The (11-20) surface of GaBSb2 (R3m) (4.0 Å film) was studied in PBEsol, where its ionization energy equals 4.9 eV.
Within r2SCAN, the (110) surface of actinium (Ac) (No. 225) (9.8-Å-thick slab) is found to have a work function of 2.7 eV.
ordered GeS0.25Se1.75 (No. 5) was studied in PBE, where its calculated widest gap near the Fermi level equals 1.685 eV and its calculated gap between filled and empty levels equals 1.685 eV.
Within PBE, TiVO4(100) surface (No. 31) (4.4-Å-thick slab) is found to have a surface energy of 1.2 J/m².
A neutral H self-interstitial in ordered Cs0.25Rb0.75H (No. 221) (32-atom supercell) was studied in r2SCAN, where its net spin moment of the cell equals 1 μB and its largest spin moment on one atom equals 0.021 μB.
Al3P2As(100) surface (No. 31) (9.9-Å-thick slab) was studied in HSE06@PBE, where its calculated band gap equals 1.7 eV.
The (110) surface of B2 FeCo (Pm-3m) (4.0 Å film) was studied in PBE, where its mean distance to the nearest neighbour equals 2.373 Å, its distance between the film's outermost nuclei equals 2.024 Å and its shortest distance between two atoms equals 2.373 Å.
Within r2SCAN, NiAs-type PtSn(10-10) surface (No. 194) (7.1-Å-thick slab) is found to have a work function of 4.5 eV.
Within PBEsol, Pb3SeTe2(10-10) surface (No. 164) (15.5-Å-thick slab) is found to have a mean distance to the nearest neighbour of 3.016 Å, a distance between the film's outermost nuclei of 14.36 Å and a shortest distance between two atoms of 2.851 Å.
A two-dimensional (2D) nanosheet of Bi4Sb2Te9 (No. 12) (number of layers: 2) was studied in PBE+D3, where its electron affinity equals 4.3 eV.
A two-dimensional (2D) nanosheet of Y2GeI2 (No. 166) (number of layers: 2) was studied in PBE+D3(BJ), where its electron affinity equals 4.4 eV.
Sr2HfSnO6(100) surface (No. 87) (5.6-Å-thick slab) was studied in RPBE, where its calculated band gap equals 3.3 eV.
Si substituting for N (site 1 of 2) in In2NAs (P3m1) (12.5% Si) was studied in PBEsol+D3(BJ), where its density of states within about 0.4 eV of the Fermi level equals 0.151 states/eV per atom.
Within HSE06@PBE, a substitutional C impurity at the N site (site 1 of 3) in BaSi6N8 (No. 44) (doped with 12.5% carbon) is found to have a calculated widest gap near the Fermi level of 1.920 eV, a calculated gap between filled and empty levels of 1.455 eV, a net spin moment of the cell of 1 μB and a largest spin moment on one atom of 0.214 μB.
Within PBE, Sc2AlRu3 (No. 164) is found to have a formation energy of -0.5 eV per atom.
The (11-20) surface of CdInAlO4 (R3m) (6.7 Å film) was studied in PW91, where its calculated smallest direct gap equals 1.301 eV.
Within MEAM (force field), NiCu2(111) surface (No. 225) (15.9-Å-thick slab) is found to have a surface energy of 0.9 J/m².
Within revPBE, Ni6CuIn5 (No. 25) is found to have a density of states within about 0.4 eV of the Fermi level of 0.522 states/eV per atom.
Within HSEsol, a two-dimensional (2D) nanosheet of BiP2V3C6 (remark: doubtful) is found to have an electron affinity of 5.9 eV.
As measured, In2O3 (Ia-3) has a band gap of 2.7 eV. Within HSE06@PBE, rhombohedral indium sesquioxide is found to have a calculated smallest direct gap of 2.404 eV.
Experiment gives CuGa0.5Al0.5O2 (alloy, R-3m) a band gap of 2.84 eV (optical absorption). ordered CuGa0.5Al0.5O2 (No. 164) was studied in HSE06, where its calculated band gap equals 2.9 eV.
Within r2SCAN, a substitutional N impurity at the C site in Si7C (No. 2) (1-in-4 replacement) is found to have a density of states within about 0.4 eV of the Fermi level of 0.113 states/eV per atom.
A two-dimensional (2D) nanosheet of ordered Hf0.5Zr0.5S3 (No. 6) (number of layers: 2) was studied in PW91 (remark: doubtful), where its electron affinity equals 5.1 eV.
A (11-20)-cut slab of ordered Mg0.5Zn0.5Se (about 8 Å thick, with oxygen in place of the outermost selenium) was studied in HSE06@PBE, where its ionization energy equals 6.4 eV.
As measured, W0.75Mo0.25S2 (alloy, P63/mmc) has an optical gap of 1.9 eV (1 layer, reflectance contrast at room temperature). ordered W0.75Mo0.25S2 (No. 8) was studied in LDA, where its calculated band gap equals 0.8 eV.
A neutral missing Cs atom in Cs2SrV4O12 (No. 123) (vs. pure elements, 38 atoms/cell) was studied in PBEsol (remark: doubtful: it includes the strain energy of another functional's geometry), where its formation energy equals 5.3 eV.
Within PBE, face-centered cubic zirconium is found to have a density of states within about 0.4 eV of the Fermi level of 1.501 states/eV per atom, a Drude plasma energy (mean over directions) of 6.547 eV and a resistivity times mean free path, ρλ (mean over directions) of 5.916 10⁻¹⁶ Ω m².
Within EAM (force field), hcp ruthenium metal(10-10) surface (14.0-Å-thick slab) is found to have a surface energy of 2.9 J/m².
Within PBE, ReAg2Cl6 (No. 148) is found to have a largest spin moment on one atom of 2.137 μB.
A two-dimensional (2D) nanosheet of ZnBi2Se4 (No. 166) (number of layers: 2) was studied in PBE+D3(BJ), where its electron affinity equals 4.7 eV.
Within HSE06, the (001) surface of Li4NF (I41/a) (4.9 Å film) is found to have a calculated smallest direct gap of 1.515 eV.
monoclinic zinc tungsten oxide(001) surface (4.9-Å-thick slab) was studied in PBEsol, where its mean distance to the nearest neighbour equals 1.807 Å, its distance between the film's outermost nuclei equals 4.210 Å and its shortest distance between two atoms equals 1.785 Å.